Calculated properties

tausonite (O<sub>3</sub>SrTi) / PW91 / average electron effective mass: 0.57 m₀ [experimental value: electron mass = 1.5 mₑ (a cyclotron mass, at a low temperature, by quantum oscillations, on electron-doped single crystals)]
Al<sub>3</sub>As<sub>2</sub>Sb (No. 156), +3% shear deformation between [11-20] and [1-100] / PBEsol / calculated band gap E<sub>g</sub>: 0.47 eV
NbSe<sub>2</sub>, 2D slab / r²SCAN / work function Φ: 5.03 eV
O<sub>6</sub>SrTi<sub>2</sub>Zr (No. 123) / LDA / electronic density of states near the Fermi level (within about 0.2 eV): 0.477 states/eV per atom
CdGeN2 (P3m1) / SevenNet-l3i5 (machine-learned potential) / atomic volume: 14.0 A^3/atom
As<sub>4</sub>Ge<sub>3</sub> (No. 220), +0.8% (001) biaxial strain / PBEsol / strain energy per atom: -0.032 meV per atom / avg. in-plane stress (+ = tension): -0.066 GPa
Ga3AlO6 (Cm), +2% uniaxial strain along [001] / PBEsol / strain energy per atom: 2.813 meV per atom / uniaxial stress (+ tensile, − compressive): 4.515 GPa
Al<sub>2</sub>As<sub>3</sub>Cr<sub>6</sub>GaMg (No. 187), +1% (0001) biaxial strain / LDA / electronic density of states near the Fermi level (within about 0.4 eV): 0.770 states/eV per atom
NbP (No. 194), from an initial WZ structure / AM05 / atomic volume: 18.9 A^3/atom
Cu3GeO4 (Cm) / r2SCAN+rVV10 / electronic density of states near the Fermi level (within about 0.2 eV): 0.477 states/eV per atom
HfO<sub>8</sub>TiZr<sub>2</sub> (No. 6), +3% (001) biaxial strain / PBEsol / harmonic mean of the directional hole effective masses: 2.507 m₀ / strain energy per atom: 10.48 meV per atom / avg. in-plane stress (+ = tension): 2.908 GPa
O<sub>5</sub>SnW (No. 9), under an applied pressure of 4 GPa / r²SCAN (remark: doubtful) / average electron effective mass: 1.39 m₀
In4AlN5 (I4/mmm) / LDA / calculated band gap E<sub>g</sub>: 0.36 eV
HfMoCN (P3m1) / PBE / enthalpy of formation: -0.58 eV/atom
C15 TaV<sub>2</sub> (No. 227), -3% (001) biaxial strain / PBEsol / electronic density of states near the Fermi level (within about 0.2 eV): 1.123 states/eV per atom / strain energy per atom: 21.40 meV per atom / avg. in-plane stress (+ = tension): -8.872 GPa
Co<sub>7</sub>Ge<sub>6</sub>Lu<sub>4</sub> (No. 229) / PBE / net spin moment: 0.00 μ_B/atom
gamma-Fe2SiO4 (Fd-3m), +3% biaxial strain in the (001) plane / PBE / atomic volume: 10.4 A^3/atom [experimental value: unstrained Fe2SiO4 (Fd-3m): volume = 9.98 Å³/atom (296 K, diffraction)]
Ir2PdNiSi4 (Pm) / PBEsol / mass density: 10.00 g cm⁻³ / average nearest-neighbor distance: 2.373 Å / length of lattice vector a: 5.390 Å / lattice parameter b: 3.413 Å / c-axis length: 5.973 Å / conventional unit cell angle β: 90.36 °
AgAuNi<sub>2</sub> (No. 25), uniaxially strained by -2% along [100] / MACE-MPA-0 (machine-learned potential) / strain energy per atom: 2.690 meV per atom / uniaxial stress (+ tensile, − compressive): -3.118 GPa
Zr4AlPb (P-6m2) / PBE / electronic density of states near the Fermi level (within about 0.2 eV): 0.828 states/eV per atom
P-AuBr / PBE+D3 / average electron effective mass: 0.61 m₀
SiZr (No. 63) / LDA / electronic density of states near the Fermi level (within about 0.4 eV): 0.454 states/eV per atom
As<sub>2</sub>BeSi (No. 160) / PET-MAD-S 1.6 (machine-learned potential) / atomic volume: 19.0 A^3/atom
In4AlGaS6, sheet / HSE06@PBE (remark: doubtful) / ionization energy: 6.92 eV
CsScSeTe (No. 69) / PBEsol / harmonic mean of the directional hole effective masses: 1.250 m₀
rutile VO2 (P42/mnm), -1% uniaxial strain along [001] / PBEsol / length of lattice vector a: 4.552 Å / c-axis length: 2.779 Å / mass density: 4.784 g cm⁻³ / average nearest-neighbor distance: 1.902 Å / minimum first-shell distance around O: 1.902 Å / longest O bond length in the first coordination shell: 1.920 Å [experimental value: unstrained VO2 (R, P42/mnm): a = 4.55, c = 2.86 Å; unstrained VO2 (tetragonal, P42/mnm): density = 4.65 g/cm³ (theoretical density)]
PbZnS2 (R-3m) / HSE06 / calculated smallest direct gap: 1.589 eV
Cu<sub>2</sub>H (No. 12) / PBE / enthalpy of formation: 0.13 eV/atom
vacancy-ordered double perovskite Cs2PtCl6 (Fm-3m), +1.5% biaxial strain in the (001) plane, other dimensions held / PBEsol (remark: without LO-TO splitting) / highest optical phonon frequency at Γ: 333 cm⁻¹ [experimental value: unstrained Cs2PtCl6 (Fm-3m): highest zone-centre phonon = 338.9 cm⁻¹ (low-temperature Raman)]
HfO<sub>6</sub>Sr<sub>2</sub>Zr (No. 25), fixed Sr<sub>2</sub>ZrTiO<sub>6</sub> cell / PBEsol (remark: doubtful) / harmonic mean of the directional hole effective masses: 1.285 m₀
TiNbN2 (P4/mmm) / optB88-vdW / electronic density of states near the Fermi level (within about 0.2 eV): 0.486 states/eV per atom / Fermi velocity averaged over the Fermi surface: 7.358 10⁵ m/s / energy difference ΔE with respect to the P-6m2 phase: -53.82 meV per atom
Al<sub>2</sub>O<sub>6</sub>SrTi (No. 123) / r²SCAN / atomic volume: 9.8 A^3/atom